{"formula": "tetragonal CdTc2Te3", "sg": "I-4m2", "xc": "r²SCAN+rVV10", "volume [Å³ per atom]": 28.4}
{"formula": "triclinic IBrCl2", "sg": "P-1", "xc": "r²SCAN+D4", "volume [Å³ per atom]": 33.0}
{"formula": "tetragonal Ce2CdSb4", "sg": "P-4m2", "xc": "r2SCAN meta-GGA", "volume [Å³ per atom]": 29.7}
{"formula": "Li2C2O4", "sg": "Pnnm", "xc": "HSE06 hybrid DFT", "volume [Å³ per atom]": 10.8}
{"formula": "cubic NiMnO3", "sg": "Im-3", "xc": "r2SCAN meta-GGA", "volume [Å³ per atom]": 9.2}
{"formula": "monoclinic Rb3ScBr4Cl2", "sg": "C2/c", "xc": "DFT (PBE)", "volume [Å³ per atom]": 41.8}
{"formula": "tetragonal LaRh2Ge2", "sg": "I4/mmm", "xc": "r2SCAN meta-GGA", "volume [Å³ per atom]": 18.7}
{"formula": "cubic CrRu", "sg": "Pm-3m", "xc": "r2SCAN meta-GGA", "volume [Å³ per atom]": 13.4}
{"formula": "hexagonal NaBeSb", "sg": "P-6m2", "xc": "r2SCAN meta-GGA", "volume [Å³ per atom]": 23.7, "measured": "NaBeSb (P63/mmc): volume = 23.10 Å³/atom (diffraction)"}
{"formula": "chalcopyrite CuBS2", "xc": "r2SCAN meta-GGA", "volume [Å³ per atom]": 14.1}
{"formula": "K4Te3", "sg": "P4/mmm", "xc": "r²SCAN+rVV10", "volume [Å³ per atom]": 41.0}
{"formula": "tetragonal VCo2Pt2", "sg": "I4/mmm", "xc": "r2SCAN meta-GGA", "volume [Å³ per atom]": 13.1}